Computed values

compound & symmetry & case & functional & remark & result & observed \\
\hline
PtNbS4 & - & two-dimensional structure, +2.4% equibiaxial in-plane strain & vdW-DF-C09 & doubtful: the average over energy may be far from the value at the Fermi level itself, and can even change the other way & DOS near E_F (about ±0.2 eV) 0.580 states/eV per atom & - \\
CuSbF4 & Cmmm, no. 65 & - & DFT (LDA) & doubtful & lowest ω_opt(Γ) (< 0 if imaginary) -63.85 cm^-1 & - \\
VWS4 & P-6m2, no. 187 & +0.5% uniaxial strain parallel to [1-100] & PBE+D3(BJ) & - & net spin moment 0.1 μ_B/atom & - \\
GeSi2C3 & P63mc, no. 186 & biaxially strained by -2.4% in the (11-20) plane, cell otherwise fixed & MACE-MPA-0 (machine-learned potential) & - & energy relative to the unstrained structure 20.74 meV/atom; average in-plane stress (tensile positive) -13.07 GPa & - \\
SiGe & Pmma & - & GFN1-xTB (tight binding) & - & lowest ω_opt(Γ) (< 0 if imaginary) 83.40 cm^-1 & - \\
ordered Hf0.5Ti0.5S3 & - & two-dimensional structure, +2% equibiaxial in-plane strain & DFT (LDA) & - & direction-averaged hole mass m_h (harmonic mean) 0.483 m0; energy relative to the unstrained structure 7.018 meV/atom; average in-plane stress (tensile positive) 2.701 N/m & - \\
Ni3Co2Si10 & I4/mmm, no. 139 & - & MACE-MPA-0 (machine-learned potential) & - & elastic modulus C44 85.31 GPa; polycrystalline Poisson's ratio ν (Hill average) 0.347; v_L (polycrystal) 7.490 km/s; transverse sound velocity v_t of the polycrystalline aggregate 3.623 km/s; θ_D from the mean sound velocity 512.9 K & - \\
ZrPCl & P3m1, no. 156 & - & PBE+D3(BJ) & - & calculated band-gap energy 1.7 eV & - \\
ordered Ga0.5Al0.5BP2 & Pmm2, no. 25 & - & rev-vdW-DF2 & - & E_form 0.3 eV per atom & - \\
VInLi4O6 & Cm, no. 8 & - & GW (G₀W₀@PBE) & - & calculated lowest direct band-gap energy E_dir 5.144 eV & - \\
PtCu6 & R-3m & - & r2SCAN+rVV10 & doubtful: it includes the strain energy of another functional's geometry & E_form 0.0 eV per atom & - \\
ordered Sn0.0625Ge0.1875Si0.75 & Cm, no. 8 & (100) biaxial strain, ε = +0.8% & GFN1-xTB (tight binding) & - & calculated band-gap energy 0.2 eV & - \\
ordered Mg0.25Zn0.75Te & Cm, no. 8 & - & HSE06@PBE & - & calculated band-gap energy 2.0 eV & Mg0.25Zn0.75Te (alloy, F-43m): band gap 2.4 eV (UV-vis-NIR transmittance) \\
Li8Te3O & Pm-3m, no. 221 & - & RPBE & - & volume per atom 20 Å3/atom & - \\
Hf2N2S & P-3m1 & - & DFT-r2SCAN & - & cell parameter a 3.569 angstrom; c-axis length 6.400 angstrom; density 9.809 g/cm^3; average nearest-neighbor distance ⟨d_NN⟩ 2.246 angstrom & - \\
CoRh & R-3m, no. 166 & - & DFT (LDA) & not the ground state & DOS near E_F (about ±0.4 eV) 1.566 states/eV per atom; spin polarization near E_F -4.61 %; largest atomic spin magnetic moment 1.229 μ_B & - \\
AgInSn & Cm & -1% biaxial strain in the (010) plane & RPBE & doubtful & mean Fermi speed 10.33 10⁵ m/s & - \\
ordered Hf0.5Zr0.5O2 & P-4m2, no. 115 & biaxially strained by -2.25% in the (001) plane, cell otherwise fixed & DFT-PBEsol & - & energy relative to the unstrained structure 23.21 meV/atom; average in-plane stress (tensile positive) -15.37 GPa & - \\
ordered Hg0.5Zn0.5S & P3m1, no. 156 & - & DFT-PBE & - & bulk elastic modulus 57 GPa & - \\
CuSc2S3Se & P-6m2, no. 187 & - & DFT-PBEsol & - & net spin moment 0.0 μ_B/atom & - \\
LuNaO2 & I41/amd, no. 141 & (001) biaxial strain, ε = +2.25% & DFT-PBE & - & volume per atom 13 Å3/atom & - \\
CaF2-type CoSi2 & - & pressurized to 5 GPa & DFT-r2SCAN & - & cell parameter a 5.272 angstrom; density 5.219 g/cm^3; average nearest-neighbor distance ⟨d_NN⟩ 2.283 angstrom; minimum distance from Si to its nearest neighbors 2.283 angstrom; longest Si–neighbour distance in the first coordination sphere 2.283 angstrom; volume change -2.349 % & CoSi2 (cubic, Fm-3m) at ambient pressure: density 4.954 g/cm³; CoSi2 (fluorite, Fm-3m) at ambient pressure: a = 5.36 Å (298 K) \\
Cr2Ti4CN & P-3m1, no. 164 & - & PET-OMat-S (machine-learned potential) & - & shear modulus (VRH average) 23.41 GPa; Young's modulus (Voigt–Reuss–Hill average) 67.29 GPa; elastic modulus C11 215.5 GPa; elastic modulus C12 194.5 GPa; elastic modulus C13 123.3 GPa; elastic modulus C33 300.8 GPa & - \\
ordered W0.6Mo0.4N & Amm2, no. 38 & (100) biaxial strain, ε = +0.8% & DFT-PBEsol & - & longest N–neighbour distance in the first coordination sphere 2.218 angstrom; strain perpendicular to the (100) plane -0.514 % & - \\